First-principles data

Within HSE06-D3//r²SCAN+rVV10, ZrCp(NMe2)3 adsorbed on fluorinated bixbyite In2O3(111), with 3.4 bridging F per nm² (coverage 0.56 per nm², intact) (remark: not checked against measurements; a bond of the surface opens) is found to have an adsorption energy (negative if bound) of -2.72 eV.
A Ga atom (with a share of the trapped electrons; neighbours O at 1.83, 1.87 and 1.97 Å; nearest metal Ga at 2.52 Å; 1.8 Å from the defect) at an O vacancy (charge 0; the missing O was bonded to 3 Ga; nearest metals Ga at 1.4 Å, Ga at 1.8 Å, Ga at 2.2 Å, Ga at 2.8 Å and Ga at 3.0 Å) in Ga2O3 in the amorphous phase was studied in LAK on r²SCAN geometries (remark: such values missed their lab check; a learned potential made the glass; the sign means little, as η is near 1), where its quadrupole coupling C_Q of ⁷¹Ga equals -23.3 MHz and its field-gradient asymmetry η equals 0.86.
I-adsorbed Rh(100) (θ = 7.0 I/nm², initially adsorbate-free surface) (1.15 nm² cell) was studied in r²SCAN+rVV10 (remark: its electronic state is in doubt; r2SCAN+rVV10's magnetism here may be an artefact), where its mean Bader charge (added I bonded to 4 Rh) equals -0.09 e and its mean I-Rh bond length (added I bonded to 4 Rh) equals 2.702 Å.
Within PBEsol ΔSCF on r²SCAN+rVV10 geometries, a Cl atom (bonded to Ta; Cl-Ta 2.33 Å) of intact adsorbed TaCl5 on clean m-HfO2(001) (coverage 0.95 per nm²) (remark: its lab check passed, but had no case like this; the surface is metastable, as it has a lower form; at best metastable, as a reacted form is lower) is found to have a core-level Cl 2p3/2 binding energy (from the vacuum level of the adsorbate-free surface, calibrated to one measured line) of 204.85 eV.
An In atom (bonded to 3 C, and to O of the surface) of intact adsorbed (3-dimethylaminopropyl)dimethylindium on OH-terminated amorphous InGaZnO4 (6.9 OH nm⁻²) (coverage 0.86 per nm²) was studied in PBEsol ΔSCF on r²SCAN+rVV10 geometries (remark: its lab check passed, but had no case like this; one small patch, and a learned potential made the glass; the surface is metastable, as it has a lower form; partly dissociated, with a bond stretched by over 18%; a bond of the surface opens), where its core-level In 3d5/2 binding-energy shift (relative to the substrate's own line) equals -0.32 eV.
Within r²SCAN molecular dynamics, the recoil ejection of SiBr3 from the surface of pristine Si(100) in the p(2×2) buckled-dimer reconstruction after an uptake of 8.5 Br atoms nm⁻² (kick along the outward normal to the group SiBr3 as a whole, which has 1 Si-Si bond to the surface and whose Si lies 1.48 Å below the highest atom, 1.18 nm² cell at 0 K, one trajectory after a recoil of 2.623 eV) (remark: may be off, as the trajectory didn't conserve energy well) is found to have a rise of the SiBr3 (at 39.58 fs) of 0.520 Å, a rise of the SiBr3 (at 83.3 fs) of 1.01 Å, a rise of the SiBr3 (at 146.89 fs) of 1.51 Å, a rise of the SiBr3 (at 293.96 fs) of 2.01 Å and a rise of the SiBr3 (at 484.74 fs) of 2.51 Å.
Within HSE06, I at the P position (IP) in ordered In0.25Al0.75P (space group P-43m, no. 215) (an ordered alloy) is found to have a distance from the I atom to its nearest neighbour, Al (charge +2) of 2.80 Å, a displacement of the I atom from the lattice site (charge +2) of 0.01 Å, a distance from the I atom to its nearest neighbour, Al (charge +1) of 2.77 Å, a displacement of the I atom from the lattice site (charge +1) of 0.03 Å, a distance from the I atom to its nearest neighbour, Al (charge 0) of 2.76 Å and a displacement of the I atom from the lattice site (charge 0) of 0.22 Å.
The reaction O-Ta(NMe2)4* + H2O → O-Ta(NMe2)3(OH)* + HNMe2 (co-reactant's ligand exchange; following O-H* + Ta(NMe2)5 → O-Ta(NMe2)4* + HNMe2; the grafted Ta is bonded to one O of the surface) on hydroxylated hexagonal La2O3(0001), with 10.0 OH per nm² (1.20 nm² cell) was studied in r²SCAN+rVV10, where its zero-point correction to the activation barrier (from the adsorbed state) equals -0.07 eV, its zero-point correction to the transition-state energy (relative to the separated reactants) equals -0.01 eV, its zero-point correction to the adsorption energy before reaction equals 0.06 eV and its zero-point correction to the reaction energy (from the separated reactants to the separated products) equals 0.07 eV.
Within ωB97X-D3(BJ), the gas-phase reaction Ru(C2H5)Cp(CO)2 + SiH3OH → Ru(OSiH3)Cp(CO)2 + C2H6 (second reactant: a molecular model of a lone silanol, in its smallest model; surface modeled: silica) is found to have a transition-state entropy at 298 K and 1 bar (relative to the separated reactants, singlet path, step 1 of 2) of -167.8 J/(mol K) and a zero-point contribution to the transition-state enthalpy (relative to the separated reactants, singlet path, step 1 of 2) of -7.0 kJ/mol.
tungsten (space group Im-3m, no. 229) was studied in r2SCAN, where its volume equals 16.0 Å³ per atom. Experimentally, it has a volume of 15.85 Å³/atom (diffraction).
Within PBEsol on rescaled r²SCAN geometries (VASP), N_Se at the (0001) I2 stacking fault in cadmium selenide (space group P6_3mc, no. 186) (charge -1) (remark: not checked against measurements; uncertain by about 0.01 eV from the potential step across the fault) is found to have a segregation energy (on the site nearest the fault plane, negative if bound, from the side of the polar fault on which the guest's energy is lower) of 0.025 eV and a segregation energy (on the lowest site near the fault, negative if bound, from the side of the polar fault on which the guest's energy is lower) of 0.009 eV.
Within RPBE + transition-state theory with a kT/h prefactor, a Si dangling bond (backed by three Si, a centre of the Pb family) near the interface of SiO2/Si(001) (model 2) (1.2 Å into the Si from interface 2, total charge 0, reaction: Si-H + NH3 → Si-NH2 + H2) (remark: one path at one site in one model; the bonds that change differ from those named; the products have a lower arrangement; not checked against measurements) is found to have a log10 of the zero-point-corrected reverse rate per second (at 125 °C) of 6.4 and a log10 of the zero-point-corrected reverse rate per second (at 400 °C) of 9.3.